Computed values

In the lab, unstrained BeO (P42/mnm) shows a volume of 6.97 Å³/atom (diffraction). PET-OMat-S (machine-learned potential) predicts that beta-BeO (-2% isotropic strain within the (110) plane) has a volume of 7.1 Å³ per atom. MACE-MPA-0 (machine-learned potential) predicts that Cd2MgZn3Se6 (space group P1) has a shear modulus (Hill average) of 18.82 GPa, a Young's modulus (Hill average) of 49.90 GPa, a Poisson's ratio (Hill average) of 0.326, a longitudinal speed of sound in a polycrystal of 3.878 km/s, a transverse speed of sound in a polycrystal of 1.973 km/s and an elastic Debye temperature of 221.3 K. DFT-r2SCAN predicts that NScY2Zn (space group P4/mmm) has a density of states within about 0.4 eV of the Fermi level of 0.557 states/eV per atom and a highest zone-centre vibration of the computed cell of 503.5 cm⁻¹. optB88-vdW gives NiSb2 (space group Fm-3m) (remark: without LO-TO splitting) a highest zone-center phonon of 123 cm⁻¹. HSE06+D3(BJ) gives ordered W0.25Mo0.75Se2 (space group P-6m2) (uniaxial strain ∥ [11-20]: -0.75%) a computed band gap of 1.12 eV. DFT-HSE06 predicts that MoN2Zn (space group P6_3/mmc) has a computed band gap of 0.99 eV. DFT-r2SCAN predicts that AlGa2Mo3Sb3 (space group Fmm2) has a computed band gap of 0.00 eV. DFT-PBEsol predicts that Bi2Cs2MgSr (space group P-4m2) has an elastic constant C13 of 10.48 GPa, an elastic constant C33 of 25.19 GPa, an elastic constant C44 of 5.50 GPa, a Poisson's ratio (Hill average) of 0.283, a longitudinal speed of sound in a polycrystal of 2.335 km/s and a transverse speed of sound in a polycrystal of 1.285 km/s. DFT-PBEsol gives Sc2Ir3Zn (space group P-3m1) a volume of 15.2 Å³ per atom. DFT-PBEsol predicts that Ca2AgInS4 (space group Cm) has an electron effective mass of 0.22 electron masses. DFT-r2SCAN gives In2MgSe4 (space group I-42m) (-0.8% isotropic strain within the (110) plane) a volume of 28.4 Å³ per atom. DFT-r2SCAN gives Hf3Rh (space group Fm-3m) (remark: without LO-TO splitting) a highest zone-center phonon of 130 cm⁻¹. DFT-HSE06 predicts that Y5In (space group P4/mmm) has a density of states within about 0.4 eV of the Fermi level of 1.115 states/eV per atom. DFT-r2SCAN gives GeHf4Ni (space group I422) a volume of 18.6 Å³ per atom. DFT-HSE06 gives AgClSSr (space group P4/nmm) (uniaxial strain ∥ [001]: +1.2%) a computed smallest direct gap of 2.136 eV. rev-vdW-DF2 gives ordered HgGe0.5Si0.5Bi2 (space group I-4) a volume of 36.3 Å³ per atom. DFT (LDA) gives Ba3O4S5Sc2Zr (space group P1) (remark: doubtful: it includes the strain energy of another functional's geometry) an energy of mixing from Ba3Sc2ZrO9 and Ba3Sc2ZrS9 in the P-3m1 structure of -92.76 meV/atom. N12 predicts that Ge4MoTaTi6 (space group C2/m) has a formation energy of -0.60 eV per atom. OFR2 predicts that BaRh2B2 (space group I4/mmm) has a density of states within about 0.2 eV of the Fermi level of 0.249 states/eV per atom. HSE06+D3(BJ) gives Mo2ReS4SeTe (space group Cm) a computed band gap of 0.00 eV. DFT-PBEsol gives BeMg3S2Se2 (space group R3m) (remark: without LO-TO splitting) a highest zone-center phonon of 597 cm⁻¹. DFT (LDA) predicts that AgTi (space group Pmma) (+2.4% isotropic strain within the (010) plane) has a density of states within about 0.2 eV of the Fermi level of 1.589 states/eV per atom, a mean Fermi velocity of 2.471 10⁵ m/s and a largest spin moment on one atom of 0.000 μB. r²SCAN+SOC predicts that L12 NiPt3 has a density of states within about 0.2 eV of the Fermi level of 1.360 states/eV per atom, a largest spin moment on one atom of 0.958 μB and a largest orbital moment on one atom, in size of 0.074 μB. PET-OMat-S (machine-learned potential) gives TiMoCo6 (space group P4/mmm) a volume of 11.4 Å³ per atom. Experiment gives unstrained SrTe (Fm-3m) a smallest direct gap of 3.6 eV (optical spectroscopy). revPBE0 gives SrTe (space group P6_3/mmc) (uniaxial [11-20] strain of +2.4%, laterally clamped) a computed smallest direct gap of 3.703 eV. optPBE-vdW gives La2GaSi2 (space group P4/mbm) a volume of 24.9 Å³ per atom. PET-OMat-S (machine-learned potential) predicts that BaAg2Si2 (space group I4/mmm) (+1% biaxial strain in the (110) plane) has an energy relative to the unstrained cell of 1.485 meV/atom and a mean in-plane stress, positive in tension of 1.040 GPa. r²SCAN+rVV10 predicts that CN2TiW2 (space group P3m1) has a volume of 10.1 Å³ per atom. RPA@r²SCAN predicts that GaNbO4 (space group C2/m) has a formation energy of -2.50 eV per atom. DFT-r2SCAN gives NiRuW2 (space group P4/mmm) a phonon-limited resistivity at 300 K of 14.0 μΩ cm. rVV10 gives AsBi3Se6 (space group R3m) (+2% (0001) biaxial strain, out-of-plane dimension fixed) a lowest optical phonon at the zone centre (negative if imaginary) of -42.43 cm⁻¹. optB88-vdW gives Ba3O7Sr4 (space group Immm) (remark: doubtful: it includes the strain energy of another functional's geometry) a formation energy of -3.08 eV per atom.